Computed values

We ran DFT-PBE on Pt<sub>3</sub>IrSi<sub>4</sub> in Pm (+1.5% (001) biaxial strain) and found that its volume is 15 Å3/atom.

We ran WC on fcc Ag and found that its mean Fermi velocity ⟨v<sub>F</sub>⟩ is 13.83 10⁵ m/s.

When LiAlNCl in R3m is calculated with PBE+D3(BJ) (remark: without LO-TO splitting), the highest Γ-point phonon frequency is 642 cm-1.

When cubic SrTiO3 in Pm-3m (started as Pmmm) is calculated with DFT-PBEsol, the formation energy is -3.3 eV atom⁻¹. Experimentally, it has a formation enthalpy of -398.9 kcal/mol.

When Zr<sub>2</sub>CN in C2/m is calculated with PET-MAD-S 1.6 (machine-learned potential), the volume is 13 Å3/atom.

When ordered In<sub>0.5</sub>Sc<sub>0.5</sub>N in P4/mmm is calculated with DFT-PBE, the volume is 12 Å3/atom.

We ran DFT-PBE on SrNi<sub>4</sub>As<sub>6</sub> in C2/c and found that its a-axis length is 8.382 Å, its length of lattice vector b is 8.041 Å, its c-axis length is 11.41 Å and its β (conventional cell) is 91.50 °.

We ran AM05 on Ga<sub>4</sub>C<sub>3</sub> in R-3m and found that its formation energy is 0.5 eV atom⁻¹.

We ran SevenNet-l3i5 (machine-learned potential) on BaTaAsO<sub>2</sub> in P4/mmm and found that its elastic modulus C<sub>44</sub> is 32.65 GPa, its Hill-averaged Poisson ratio is 0.286, its longitudinal sound velocity v<sub>l</sub> (polycrystalline) is 5.295 km/s, its polycrystalline transverse sound velocity is 2.897 km/s and its Θ<sub>D</sub> (elastic) is 367.4 K.

When rock-salt TiN in Fm-3m is calculated with DFT (LDA) (remark: without LO-TO splitting), the highest Γ-point phonon frequency is 552 cm-1.

When Pd<sub>3</sub>Ru<sub>3</sub>GeSi<sub>2</sub> in P-6 (lattice parameters set to Pd<sub>3</sub>Ni<sub>3</sub>GeSi<sub>2</sub> values) is calculated with DFT-PBEsol, the average nearest-neighbour interatomic distance is 2.372 Å and the average nearest-neighbor distance at the 4-coordinate Ru site is 2.335 Å.

When AlB<sub>3</sub>P<sub>4</sub> in P-6m2 is calculated with PBE+D3, the formation energy is 0.4 eV atom⁻¹.

When HfGeO<sub>4</sub> in P-4m2 (at a pressure of 8 GPa) is calculated with DFT (LDA), the CBM effective mass is 0.25 m_0.

We ran PW91 on SnSi<sub>2</sub> in Fm-3m and found that its volume is 24 Å3/atom.

We ran DFT-PBEsol on γ-Nb<sub>4</sub>N<sub>3</sub> in I4/mmm and found that its volume is 12 Å3/atom.

We ran DFT-r2SCAN on GaBNP in Pmn2<sub>1</sub> and found that its a-axis length is 3.195 Å, its length of lattice vector b is 5.545 Å, its c-axis length is 5.288 Å, its density is 4.449 g/cm3 and its average nearest-neighbour interatomic distance is 1.772 Å.

When La2OSe2 in P21/c is calculated with PET-MAD-S 1.6 (machine-learned potential), the volume is 25 Å3/atom.

We ran RPBE on LiAg<sub>2</sub> in P-62m (uniaxial [1-100] strain of -2.4%) and found that its volume is 17 Å3/atom.

We ran DFT-PBE on quartz (SiO<sub>2</sub>) in P3<sub>2</sub>21 (-0.5% (0001) biaxial strain) (remark: doubtful: the differences between the cells may be largely numerical noise or rounding) and found that its CBM effective mass is 0.53 m_0. Measurements on SiO2 (amorphous) find an electron mass of 0.5 m_e (film, tunnelling effective mass, thermally grown thin oxide, Fowler-Nordheim tunnelling).

When WReO<sub>6</sub> in P4/mmm (+0.75% (001) biaxial strain) is calculated with SevenNet-0 (machine-learned potential), the energy difference ΔE with respect to the unstrained lattice is 3.074 meV/atom and the average in-plane normal stress (+ tensile, − compressive) is 4.615 GPa.

When CuAlO<sub>2</sub> in P4mm (lattice parameters set to CuGaO<sub>2</sub> values) is calculated with PBE+D3(BJ), the electronic DOS in a window of about ±0.2 eV centered on the Fermi energy is 0.333 states/eV per atom and the mean Fermi velocity ⟨v<sub>F</sub>⟩ is 4.918 10⁵ m/s.

We ran DFT-PBEsol on CuLuK2I6 in Fm-3m and found that its formation energy is -1.2 eV atom⁻¹.

When 2H-MoTe2 in P63/mmc (+2% uniaxial strain along [11-20], other dimensions held) is calculated with r2SCAN+rVV10 (remark: without LO-TO splitting), the highest Γ-point phonon frequency is 290 cm-1. In experiments on unstrained MoTe2 (P63/mmc), the highest zone-centre phonon is 290 cm⁻¹ (micro-Raman).

When CdAs2O6 in P-31m (+1% biaxial strain in the (0001) plane) is calculated with DFT-PBEsol, the energy difference ΔE with respect to the unstrained lattice is 2.588 meV/atom and the average in-plane normal stress (+ tensile, − compressive) is 3.917 GPa.

We ran revPBE on NbTa<sub>2</sub>O<sub>6</sub> in P-3m1 and found that its electronic DOS in a window of about ±0.2 eV centered on the Fermi energy is 0.553 states/eV per atom.

We ran DFT-PBE on ordered Ga<sub>0.5</sub>Al<sub>0.5</sub>N in P3m1 and found that its calculated minimum direct energy gap is 2.897 eV.

When In4Ga3P6As in Cm is calculated with DFT-r2SCAN, the CBM effective mass is 0.09 m_0.

We ran DFT (LDA) on Na<sub>4</sub>GeO<sub>3</sub> in Cc and found that its volume is 14 Å3/atom.

When Al<sub>2</sub>GaBNP<sub>3</sub> in Amm2 is calculated with revTPSS, the calculated electronic band gap is 0.0 eV.

We ran DFT-PBE on ordered In<sub>0.5</sub>Al<sub>0.5</sub>As<sub>0.5</sub>Sb<sub>0.5</sub> in R3m and found that its lowest optical phonon frequency at Γ (imaginary shown as negative) is 45.98 cm-1.

When Ag<sub>3</sub>Co<sub>3</sub>Sn<sub>2</sub> in Pm is calculated with DFT-PBEsol, the volume is 15 Å3/atom.

When a free-standing 2D crystal of InOCl is calculated with DFT-PBEsol, the calculated minimum direct energy gap is 2.962 eV.